Computed values

SevenNet-0 (machine-learned potential) run on Nb2Cr2C3Si [P3m1, no. 156] finished: volume per atom = 11.2 Å3/atom
TPSS run on GeSi3O8 [Cmmm] finished: volume per atom = 8.3 Å3/atom
DFT (PBE) run on SnSi2Ge3 [Cc, no. 9], under biaxial strain of +1.5% in the (001) plane finished: volume per atom = 24.8 Å3/atom
DFT (PBEsol) run on Ga2S2Te [I41md, no. 109], under biaxial strain of +1.2% in the (001) plane finished: volume per atom = 25.6 Å3/atom
SevenNet-l3i5 (machine-learned potential) run on TiTaBa2O6 [Fm-3m, no. 225] finished: volume per atom = 13.7 Å3/atom
r2SCAN meta-GGA run on HfGe4SiN8 [R3m, no. 160], under biaxial strain of -0.8% in the (10-10) plane finished: volume per atom = 10.2 Å3/atom
PET-MAD-S 1.6+D3(BJ) (machine-learned potential) run on ZrGeTe4 [Cmc21], -1.2% uniaxial strain along [001] finished: volume per atom = 29.4 Å3/atom [experiment: unstrained ZrGeTe4 (Cmc21): volume = 29.04 Å³/atom (150 K, diffraction)]
DFT (PBE) run on fluorite CaF2, under biaxial strain of -1% in the (111) plane finished: volume per atom = 14.0 Å3/atom [experiment: unstrained CaF2 (Fm-3m): volume = 13.59 Å³/atom (diffraction)]
DFT-LDA run on AlGaPAs [Pmm2, no. 25], under biaxial strain of +0.5% in the (001) plane finished: volume per atom = 21.4 Å3/atom
PET-MAD-S 1.6 (machine-learned potential) run on Ga2InBN4 [P3m1, no. 156], at 4 GPa finished: volume per atom = 10.8 Å3/atom
SevenNet-l3i5 (machine-learned potential) run on WZrC2 [P-6m2, no. 187] finished: volume per atom = 12.1 Å3/atom
DFT (PBE) run on Co4RuSi10 [I4/mmm, no. 139], under biaxial strain of -2% in the (001) plane finished: volume per atom = 13.1 Å3/atom